Calculated properties

| Crystal | Space group | Case | Theory | Volume per atom [A^3/atom] | observed |
|---|---|---|---|---|---|
| Cs3Sb2Br9 | P-3m1 | - | r²SCAN+rVV10 | 36.6 | volume 37.80 Å³/atom (diffraction) |
| zinc chromium tantalum nitride (Zn$_8$CrTa$_{15}$N$_{32}$) | P1, no. 1 | - | r2SCAN | 11.9 | - |
| magnesium platinum antimonide (MgPt$_5$Sb) | P4/mmm, no. 123 | - | r2SCAN | 16.9 | - |
| NaBa3N | P63/mmc | - | r²SCAN+rVV10 | 42.8 | - |
| Rh | Fm-3m | no spin | r2SCAN | 13.7 | Rh (Fm-3m): volume 13.75 Å³/atom (diffraction) |
| barium cobalt tin oxide (Ba$_{24}$CoSn$_7$O$_{40}$) | I$\bar{4}$, no. 82 | - | r2SCAN | 18.9 | - |
| YThIr2 | Amm2 | - | r2SCAN | 22.2 | - |
| rock-salt CaO | Fm-3m | - | r²SCAN+U | 13.8 | volume 13.94 Å³/atom (298 K, diffraction) |
| Ta-Nb-W compound Ta$_{24}$NbW$_7$ | Fmmm, no. 69 | - | r2SCAN | 17.5 | - |
| Zr3Ti2Ga3 | P63/mcm | - | r2SCAN | 18.7 | volume 18.94 Å³/atom (diffraction) |
| Ti-Fe-Rh compound Ti$_8$FeRh$_3$ | P4/mmm, no. 123 | - | r2SCAN | 15.0 | - |
| Y2CuGe3 | Fmmm | - | r2SCAN | 19.8 | - |
| palladium beryllium antimonide (Pd$_6$BeSb$_2$) | P$\bar{6}$2m, no. 189 | - | r2SCAN | 15.7 | - |
| YMgSn | P-62m | - | r2SCAN | 25.4 | - |
| Nb$_3$Gd$_{12}$PO$_{28}$ | C2/m, no. 12 | - | r2SCAN | 13.3 | - |
| cubic hafnia | - | - | r2SCAN | 10.8 | volume 11.15 Å³/atom (diffraction) |
| samarium manganese germanide (SmMn$_6$Ge$_6$) | P6/mmm, no. 191 | - | r2SCAN | 14.8 | - |
| γ-Ni$_{31}$Si$_{12}$ | - | - | PBEsol | 10.6 | volume 11.01 Å³/atom (diffraction) |
| calcium titanium oxide (Ca$_2$Ti$_3$O$_8$) | C2/m, no. 12 | - | r2SCAN | 12.3 | - |
| indium monoselenide | P$\bar{3}$m1, no. 164 | - | r²SCAN+rVV10 | 29.4 | - |
| Sr3GaGe3 | C2/m | - | r2SCAN | 26.8 | - |
| scandium zirconium nitride (Sc$_8$ZrN$_6$) | R$\bar{3}$, no. 148 | - | r2SCAN | 14.2 | - |
| scandium oxide (Sc$_6$O) | P$\bar{3}$1m, no. 162 | - | r2SCAN | 20.9 | - |
| TcNi2 | Immm | - | r2SCAN | 11.6 | - |